| Compound | Space group | experiment | Functional | Theoretical band gap E_g [eV] |
|---|---|---|---|---|
| InBr2 | I41/a | - | HSE06 hybrid DFT | 2.79 |
| KCuS | R32 | - | r2SCAN+rVV10 | 2.22 |
| rhombohedral LiAsSe2 | R-3 | LiAsSe2 (Cc): band gap 1.11 eV (powder) | DD-r2SCANH with spin-orbit coupling | 2.54 |
| rhombohedral SrFe2O7B2 | R-3 | - | r2SCAN meta-GGA | 2.64 |
| orthorhombic Pb2K2TeSe2 | I2_12_12_1 | - | HSE06 hybrid DFT | 1.34 |
| RbLaCdTe3 | Cmcm | - | HSE06 hybrid DFT | 2.38 |
| monoclinic As2O2Cl6 | P2_1/c | - | HSE06 hybrid DFT | 4.10 |
| BaBe2Al2HfO8 | P-3 | - | HSE06 hybrid DFT | 6.10 |
| Rb3SbS2F4 | P3m1 | - | HSE06 hybrid DFT | 2.76 |
| Cu2SnBr2F4 | I4/mmm | - | HSE06 hybrid DFT | 0.37 |
| rhombohedral Zn3YN3 | R-3m | - | HSE06 hybrid DFT | 1.79 |
| orthorhombic YLiSiO4 | Pnma | - | HSE06 hybrid DFT | 6.62 |
| monoclinic KAsSeS | Cc | - | HSE06 hybrid DFT | 2.17 |
| rhombohedral calcium indium sulfide | R-3m | CaIn2S4 (Fd-3m): optical gap 2.03 eV (powder, direct, hydrothermal microspheres, UV-Vis DRS Tauc plot) | HSE06 hybrid DFT | 1.56 |
| tetragonal MoNb4C5 | I4/m | - | r2SCAN meta-GGA | 0.00 |
| cubic CoMnLiGe | F-43m | - | DFT (PBE) | 0.00 |
| monoclinic Pt3Ni4Nb2Ti | Cm | - | r2SCAN meta-GGA | 0.00 |
| monoclinic Hg3Li2O3 | Cm | - | HSE06 hybrid DFT | 2.11 |
| hexagonal Co2SrH6 | P6_3/mcm | - | r2SCAN meta-GGA | 0.00 |
| orthorhombic ordered Sr0.75Ca0.25O | Cmmm | - | r2SCAN+rVV10 | 3.73 |
| hexagonal ScHSe | P-6m2 | - | HSE06 hybrid DFT | 1.47 |
| LiPdSn4 | I4/mcm | - | r2SCAN meta-GGA | 0.00 |
| orthorhombic AlBe2Cl3F4 | Fmmm | - | HSE06 hybrid DFT | 7.18 |
| Zr2Br3Cl | Pm | - | r2SCAN+rVV10 | 0.86 |